Sr2TiNbO6 in P4/mmm | SCAN (remark: doubtful: the k-mesh, or the interpolation on it, may be too coarse) | density of states within about 0.2 eV of the Fermi energy 0.192 states/eV per atom
CSi3O8 in C2/m | DFT (PBE) | directionally averaged hole effective mass (harmonic mean) 1.579 mₑ
ordered Ta1.5Nb0.5Se8I in F222, +1% uniaxial strain along [001] | PET-OMat-S+D3(BJ) (machine-learned potential) | volume 26 A^3/atom
CoZn in P-6m2, +2.25% biaxial strain in the (0001) plane, other dimensions held | DFT (PBEsol) | mean nearest-neighbour distance 2.546 angstrom | distance from cobalt to the closest atom in its first coordination shell 2.546 angstrom | longest Co bond length in the first coordination shell 2.615 angstrom
Ru2Co2NiSi10 in R3m, -1.5% uniaxial strain along [0001] | DFT (PBE) | density of states within about 0.4 eV of the Fermi energy 0.360 states/eV per atom | total energy per atom referenced to zero strain 2.363 meV/atom | tension-positive uniaxial stress -3.484 GPa
K2CuCl4 in P4/mmm, on the lattice of K2PdCl4 | DFT (PBEsol) | magnetization M 0.1 μ_B/atom
TiSi3O8 in R-3m, -0.75% biaxial strain in the (11-20) plane | DFT (PBEsol) | lattice strain perpendicular to the (11-20) planes 0.811 %
ordered PbHf0.5Ti0.5O3 in P4/mmm | DFT (PBE) | volume 14 A^3/atom
FeBi in Cmcm | DFT-LDA (remark: not the ground state) | volume 19 A^3/atom
WSeS in P-6m2 | r2SCAN meta-GGA | calculated band-gap energy 0.7 eV; vs experimental value: WSeS (P3m1): optical gap 1.89 eV (film, 1 layer, 4 K, reflectance contrast and photoluminescence)
β-NiAl, -0.8% biaxial strain in the (110) plane | PET-MAD-S 1.6 (machine-learned potential) | volume 12 A^3/atom; vs experimental value: unstrained NiAl (Pm-3m): volume 11.96 Å³/atom (diffraction)
AlB7N8 in Imm2 | PET-MAD-S 1.6+D3(BJ) (machine-learned potential) | volume 10 A^3/atom
ordered Mg0.2Zn0.8O in I-4m2, at 2.5 GPa | DFT (PBEsol) | volume 12 A^3/atom
ZnGeN2 in P3m1 | mBJ (remark: doubtful: the gap is so narrow that the bands may be crossed or inverted) | calculated band-gap energy 0.1 eV; vs experimental value: ZnGeN2 (beta-NaFeO2-type orthorhombic, Pna21): band gap 3.4 eV (powder, UV-vis diffuse reflectance)
K4GeCS6 in Cm, on the lattice of Ag4GeCS6 | DFT (PBE) | static dielectric constant ε0 6
HAlO2 in Pmmn | PBE+D3(BJ) | bulk modulus B0 86 GPa; vs experimental value: HAlO2 (phase not stated): bulk modulus 134 GPa